Q: What does r2SCANh give for Bi11O48Sc12Ta in No. 5?
A: The magnetic moment is 0.00 μB/atom.

Q: What does r2SCAN+rVV10 give for C2FKO4Sn in No. 14?
A: The magnetic moment is 0.00 μB/atom.

Q: What does the study of a defect in DD-RSH-CAM (with r2SCAN's lattice and size correction) give for interstitial O in rutile SnO2 in P42/mnm?
A: The defect's donor level by DD-RSH-CAM, below the conduction-band bottom is 2.23 eV and the defect's deepest level by DD-RSH-CAM, from the nearer band edge is 1.92 eV.

Q: What does DFT-HSE06 give for Lu2O2S in No. 164?
A: The calculated least direct gap is 4.27 eV.
When it is measured, the band gap is 4.48 eV (powder, diffuse reflectance).

Task: estimate the DFT-r2SCAN result for cubic FeSbV.
Answer: mean energy of a set of vacancies 1.69 eV

Task: estimate the DFT-r2SCAN result for aragonite-type BaCO3.
Answer: volume 15.3 Å³/atom
Experimentally, it has a volume of 15.19 Å³/atom (diffraction).

Task: estimate the DFT-r2SCAN result for Hf2Ta2C3 in C2/m.
Answer: bulk modulus 231 GPa

Task: estimate the r2SCAN+rVV10 result for Ba3O5Si in No. 140.
Answer: magnetic moment 0.00 μB/atom

Task: estimate the DFT-r2SCAN result for the (130) face of AsCu8Ga7O16 in No. 12.
Answer: surface energy 0.73 J/m2

Task: estimate the r2SCANh result for Mo7O32SZr4 in No. 1.
Answer: magnetic moment 0.00 μB/atom

Task: estimate the DFT-r2SCAN result for CrMg8Pd40Sb7 in No. 139.
Answer: magnetic moment 0.00 μB/atom

Q: What does DFT-r2SCAN give for Ru2Sn in No. 62?
A: The density is 11.33 g/cm³, the energy above competing phases is 236 meV/atom, the cohesive energy is 5.13 eV/atom and the states at Fermi level is 0.89 per eV per atom.